CrFeRhGe (F-43m) was studied in HSE06 (remark: doubtful: the run may have ended in a false, metastable or unconverged electronic or spin state; without LO-TO splitting), where its highest-frequency Γ mode without LO–TO splitting equals 279 cm⁻¹.
Ti5Cd3 (Cmmm) was studied in HSE06 (remark: without LO-TO splitting), where its highest-frequency Γ mode without LO–TO splitting equals 250 cm⁻¹.
Within PET-OMAD-S (machine-learned potential), AgAuZnGeTe4 (I-4) (remark: without LO-TO splitting) is found to have a highest-frequency Γ mode without LO–TO splitting of 208 cm⁻¹.
Within MACE-MPA-0 (machine-learned potential), AgMnS2 (P63/mmc) (remark: without LO-TO splitting) is found to have a highest-frequency Γ mode without LO–TO splitting of 329 cm⁻¹.
Within LDA, PuSn (Fm-3m) (remark: not the ground state; without LO-TO splitting) is found to have a highest-frequency Γ mode without LO–TO splitting of 139 cm⁻¹.
In4Al3As4P3 (R3m) was studied in PET-OMAD-S (machine-learned potential) (remark: without LO-TO splitting), where its highest-frequency Γ mode without LO–TO splitting equals 422 cm⁻¹.
Within HSE06, MnCN2 (P63/mmc) (remark: not the ground state; without LO-TO splitting) is found to have a highest-frequency Γ mode without LO–TO splitting of 2282 cm⁻¹.
Within HSE06, CaIn2Se4 (P-42m) (remark: without LO-TO splitting) is found to have a highest-frequency Γ mode without LO–TO splitting of 226 cm⁻¹.
Within PBEsol, PdS (P63/mmc) (+2% biaxial strain in the (0001) plane, other dimensions held) (remark: without LO-TO splitting) is found to have a highest-frequency Γ mode without LO–TO splitting of 200 cm⁻¹. Measurements on unstrained PdS (tetragonal PdS, P42/m) find a highest zone-centre phonon of 400.1 cm⁻¹ (ceramic, 10 K, Raman scattering).
Within MACE-MPA-0 (machine-learned potential), LaNiNb2O7I (P4/mmm) (remark: without LO-TO splitting) is found to have a highest-frequency Γ mode without LO–TO splitting of 959 cm⁻¹.
Within PET-MAD-S 1.6 (machine-learned potential), BaAgCl6 (R-3m) (remark: without LO-TO splitting) is found to have a highest-frequency Γ mode without LO–TO splitting of 268 cm⁻¹.
TaRu2Al2Ge (I4/mmm) was studied in PET-OMat-S (machine-learned potential) (remark: without LO-TO splitting), where its highest-frequency Γ mode without LO–TO splitting equals 369 cm⁻¹.